{"compound": "Ga₂S₅Sn₂", "space_group": "Pna2₁", "method": "PBEsol", "formation energy [eV per atom]": -0.6}
{"compound": "diopside (CaMgSi2O6)", "space_group": "C2/c", "experiment": "formation enthalpy -3206.2 kJ/mol (diopside, 298 K)", "method": "PBE0", "formation energy [eV per atom]": -3.1}
{"compound": "Se₅Th₂", "space_group": "Pbcn", "method": "vdW-DF2", "formation energy [eV per atom]": -1.6}
{"compound": "cubic CoSe2", "space_group": "Pa-3", "experiment": "formation enthalpy -92.5 kJ/mol (298.15 K, from cell measurements at 343 to 431 K, electrochemical cell)", "method": "revTPSS", "formation energy [eV per atom]": -0.3}
{"compound": "Nb5Ga3", "space_group": "I4/mcm", "experiment": "formation enthalpy -212 kJ/mol (powder, high-temperature direct synthesis calorimetry)", "method": "MACE-MPA-0 (a learned potential that was trained on PBE), at its own relaxed structure and not DFT's", "formation energy [eV per atom]": -0.4}
{"compound": "Ru2TiGe", "space_group": "Fm-3m", "method": "RPBE", "formation energy [eV per atom]": -0.7}
{"compound": "Dy2O3", "space_group": "Ia-3", "experiment": "formation enthalpy -446.8 kcal/mol (298 K)", "method": "HSEsol", "formation energy [eV per atom]": -3.8}
{"compound": "IrNb₃", "space_group": "Pm3̄n", "method": "r²SCAN+rVV10, corrected for spin-orbit coupling", "formation energy [eV per atom]": -0.5}
{"compound": "cerium tritelluride (CeTe₃)", "space_group": "Cmcm", "method": "RPBE", "remark": "it relaxed far from the starting structure", "formation energy [eV per atom]": -1.0}
{"compound": "CuK₂NbS₄", "space_group": "Fddd", "method": "BLYP", "formation energy [eV per atom]": -1.2}
{"compound": "Pb₃Zr₅", "space_group": "P6₃/mcm", "experiment": "formation enthalpy -404.8 kJ/mol (high-temperature direct synthesis calorimetry)", "method": "MS2", "formation energy [eV per atom]": -0.4}
{"compound": "β-silver telluride", "experiment": "formation enthalpy -37.24 kJ/mol", "method": "r²SCAN+rVV10, corrected for spin-orbit coupling", "formation energy [eV per atom]": -0.1}